## InSbTe3 (C2/m), sheet, 2 layers
PBE+D3(BJ) results
average nearest-neighbour interatomic distance: 2.966 angstrom
thickness between the outermost atoms: 17.18 angstrom
average layer-to-layer distance: 9.949 angstrom

## GaB3Sb4 (No. 25)
PBE results
volume per atom: 20.9 Å^3/atom

## C49 titanium disilicide (No. 63), Ge-on-Si substitution (12-fold site), 25% Ge doping
SCAN results
DOS near EF (about ±0.4 eV): 0.270 states/eV per atom

## ScGaAlN3 (Imm2)
HSEsol results
theoretical lowest direct bandgap: 3.267 eV

## TiWAl6 (No. 123), Fe-on-W substitution, sublattice concentration 1/4
PBEsol results
ΔE_sub: -0.26 eV

## AlPb (No. 12)
BLYP results
DOS near EF (about ±0.2 eV): 0.430 states/eV per atom
mean carrier speed at the Fermi energy: 11.14 10⁵ m/s

## A15 Ti3Sb, P-on-Sb substitution, 12.5% P doping
optB88-vdW results
DOS near EF (about ±0.4 eV): 1.435 states/eV per atom

## ZrSi2-type hafnium digermanide
PBE results
DOS near EF (about ±0.4 eV): 0.286 states/eV per atom

## CoPtCu (No. 156)
rSCAN results
remark: doubtful: it includes the strain energy of another functional's geometry
E_form: 0.02 eV per atom

## Al2SeS (R3m), neutral Al vacancy (site 1 of 4), 32-atom cell
HSE06 results
remark: doubtful
theoretical widest band gap in the vicinity of the Fermi level: 1.091 eV
cell spin magnetic moment: 0.500 μB
largest atomic spin magnetic moment: 0.024 μB

## aluminum niobate (No. 60)
PBEsol results
remark: without LO-TO splitting
maximum zone-center phonon frequency (no LO-TO splitting): 839 cm⁻¹

## BaSrHf2O6 (No. 63)
HSE06 results
theoretical band gap: 5.36 eV

## InAlAs2 (P3m1), (11-20) surface, 4.1 Å film
HSEsol results
electron affinity χ: 3.46 eV

## HfZr2N3(10-10) slab (No. 164), film 11.1 angstroms in thickness
PBEsol results
DOS near EF (about ±0.2 eV): 0.371 states/eV per atom

## zincblende cadmium telluride(110) slab (No. 216), film 6.9 angstroms in thickness
HSE06@PBE results
electron affinity χ: 3.40 eV
observed: CdTe (cubic, F-43m): electron affinity = 4.4 eV

## GdFe3 (R-3m)
PBEsol results
crystallographic density Dx: 9.483 g/cc
average nearest-neighbour interatomic distance: 2.526 angstrom
unit-cell parameter a: 4.977 angstrom
c-axis length: 23.86 angstrom
avg. distance from Gd to its 16 NNs: 3.008 angstrom
observed: a = 5.148, c = 24.62 Å (diffraction)